Computed values

When the (230) facet of orthorhombic Hg4 S3 Se1 (space group Pmn2₁) is calculated with r²SCAN+rVV10 (remark: perhaps lowered by a distortion), the surface energy is 0.3 J m-2.
When cubic Ac1 Sb1 (space group Fm3̄m) is calculated with r2SCAN, the compression modulus is 51 GPa.
We ran HSE06 on triclinic As1 Cd1 Ge1 P1 Sn1 (space group P1) and found that its theoretical min. direct gap is 0.88 eV.
We ran r2SCAN on SrY2O4 (space group Pnma) and found that its theoretical band-gap energy is 4.3 eV. Experimentally, it has a band gap of 6.1 eV (vacuum-ultraviolet reflectance).
We ran r²SCAN+rVV10 on tetragonal Al1 Ba1 In1 Te4 (space group P4/nbm) and found that its magnetization M is 0.0 μB per atom.
We ran HSE06 on double perovskite LiLa₂NbO₆ and found that its theoretical min. direct gap is 5.23 eV, its density is 6.10 g/cm3 and its E_hull (compound itself excluded from the hull) is 12 meV atom⁻¹.
We ran the RPA on formation and cohesion (on r²SCAN's orbitals) on cubic SiP₂ and found that its RPA atomization energy per atom is 3.88 eV per atom and its ΔEf^RPA is -0.16 eV per atom.
When the (101) facet of monoclinic C6 N4 (space group P2₁/c) is calculated with r²SCAN+D4, the surface energy is 0.1 J m-2.
We ran r2SCAN on LiAlO2 (space group Pna21) and found that its density is 2.72 g/cm3, its E_hull (compound itself excluded from the hull) is 6 meV atom⁻¹ and its cohesion energy is 5.67 eV per atom. In the lab, it shows a density of 2.685 g/cm³ (β, orthorhombic).
When tetragonal Ba1 Co2 Ge2 (space group I4/mmm) is calculated with r2SCAN, the shear modulus of elasticity is 36 GPa and the E-modulus is 90 GPa.
We ran r2SCAN on tetragonal Ba1 Pd2 Sb2 (space group P4/nmm) and found that its density is 8.03 g/cm3, its E_hull (compound itself excluded from the hull) is -32 meV atom⁻¹, its cohesion energy is 3.93 eV per atom and its total density of states (TDOS) at EF is 0.51 per eV per atom.
We ran r2SCAN on the (332) surface of Fe2Be (space group I4/mcm) and found that its work function Φ is 4.4 eV.
When ZrSe3 (space group P21/m) is calculated with r²SCAN+rVV10, the shear modulus of elasticity is 23 GPa and the E-modulus is 56 GPa.
When monoclinic NH₄FePO₄·H₂O (space group Pc) is calculated with r²SCAN+U+rVV10, the density is 2.63 g/cm3 and the E_hull (compound itself excluded from the hull) is -8 meV atom⁻¹. Measurements on NH4FePO4(H2O) (orthorhombic, Pmn21) find a density of 2.57 g/cm³.
When orthorhombic Cd1 Cr2 S3 Se1 (space group Imm2) is calculated with r2SCAN, the theoretical band-gap energy is 1.2 eV.
We ran r2SCAN on hexagonal In1 Mg3 (space group P6₃/mmc) and found that its density is 3.51 g/cm3, its cohesion energy is 1.99 eV per atom and its total density of states (TDOS) at EF is 0.431 per eV per atom.
We ran r²SCAN+U on cubic Ni2 O4 Ti1 (space group Fd3̄m) and found that its magnetization M is 0.6 μB per atom.
When Mg2Cd3TeS4 (space group Cmc21) is calculated with r2SCAN, the volume is 26 Å³ per atom.
We ran r2SCAN on rhombohedral Fe1 O6 Pd1 Sr2 (space group R3̄) and found that its volume is 12 Å³ per atom.
We ran r2SCAN on rhombohedral BiAlO₃ (remark: with spin-orbit coupling) and found that its E_hull (compound itself excluded from the hull) is 61 meV atom⁻¹.
We ran PBEsol+DMFT at 600 K with a fixed double counting, paramagnetic on rhombohedral Ta4 Ti1 (space group R3̄m) and found that its charge gap of the paramagnetic DMFT solution is 0.0 eV, its m*/m_band (DMFT) is 1.06, its Sommerfeld coefficient γ per formula unit from DMFT is 19.3 mJ/(mol K²), its max. local √⟨m_z²⟩ (DMFT) is 1.62 μB and its maximum persistent local moment μ_loc (one Cartesian component, paramagnetic DMFT) is 0.23 μB.
When rhombohedral Cd1 Ga4 P4 S1 (space group R3m) is calculated with r2SCAN, the formation energy is -0.6 eV per atom.
When the (210) facet of tetragonal Gd2 Hg1 Rh2 (space group P4/mbm) is calculated with r²SCAN+rVV10, the surface energy is 1.5 J m-2.
When the (001) facet of tetragonal Ba3 Lu2 O6 (space group I4/mmm) is calculated with r2SCAN, the surface energy is 0.7 J m-2.